The (100) surface of Ca2PtO4 (Pbam) (8.6 Å film) was studied in hybrid DFT (HSE06), where its computed E_g (direct) equals 1.556 eV.
The (100) surface of Cu2O (P43212) (3.7 Å film) was studied in r2SCAN+D3(BJ)-ATM (remark: doubtful: a label or description may not fit the structure that was computed), where its computed E_g (direct) equals 0.558 eV. Measurements on bulk Cu2O (cuprite, Pn-3m) find a band gap of 2.2 eV.
Within DFT (r2SCAN), a tetragonal BaFLaS2(100) slab (P4/nmm) (6.3 Å thick film) is found to have a computed E_g (direct) of 0.766 eV.
Within hybrid DFT (HSE06), an orthorhombic ordered Cd0.2Hg0.8S0.4Se0.6(010) slab (Imm2) (8.5 Å thick film) is found to have a computed E_g (direct) of 1.452 eV.
rhombohedral HRbS (R3m) was studied in r2SCAN+D3(BJ), where its computed E_g (direct) equals 3.721 eV.
a tetragonal CaNO2Ta(100) slab (I4/mcm) (8.1 Å thick film) was studied in SOGGA, where its computed E_g (direct) equals 1.558 eV. When bulk CaNO2Ta (orthorhombic perovskite, Pnma) is measured, the band gap is 2.4 eV (powder, diffuse reflectance).
Within GLLB-SC, a two-dimensional crystal of monoclinic GaTe (C2/m) (1 ML) is found to have a computed E_g (direct) of 2.333 eV. Measurements on GaTe (C2/m) find a band gap of 1.67 eV (nanostructure, 4 layers, room-temperature photoluminescence peak).
The (100) surface of KLiZnTe2 (I-4m2) (8.7 Å film) was studied in r2SCAN+D3(BJ)-ATM, where its computed E_g (direct) equals 1.654 eV.
Within HSE06+D3(BJ), monoclinic GeO6Pd2 (C2/m) is found to have a computed E_g (direct) of 3.222 eV and a direction-averaged hole mass m_h (harmonic mean) of 2.322 m_e.
a hexagonal CuPSr(11-20) slab (P-6m2) (6.1 Å thick film) was studied in hybrid DFT (HSE06), where its computed E_g (direct) equals 0.887 eV.
Within DFT (r2SCAN), tetragonal BiGaHf2Ni2 (I-42d) is found to have a computed E_g (direct) of 0.473 eV.
orthorhombic Cl2LiO4Sb3 (Amm2) was studied in DFT (PBEsol), where its computed E_g (direct) equals 2.492 eV.
The (001) surface of BiGaO3 (Pnma) (10.8 Å film) was studied in DFT (LDA) (remark: doubtful: the cells may differ in a second way, such as a distortion that only some of them made, so their differences needn't come from the stated change), where its computed E_g (direct) equals 2.496 eV.
Within HISS, a monoclinic Br4CaLi2(110) slab (C2/m) (4.0 Å thick film) is found to have a computed E_g (direct) of 5.965 eV.
a tetragonal AsIn(001) slab (P42/mnm) (10.8 Å thick film) was studied in HSEsol, where its computed E_g (direct) equals 0.809 eV. As measured, bulk AsIn (cubic, F-43m) has a band gap of 0.36 eV (300 K).
Within HISS, an orthorhombic BeCdSe2(100) slab (Pna21) (6.7 Å thick film) is found to have a computed E_g (direct) of 3.398 eV.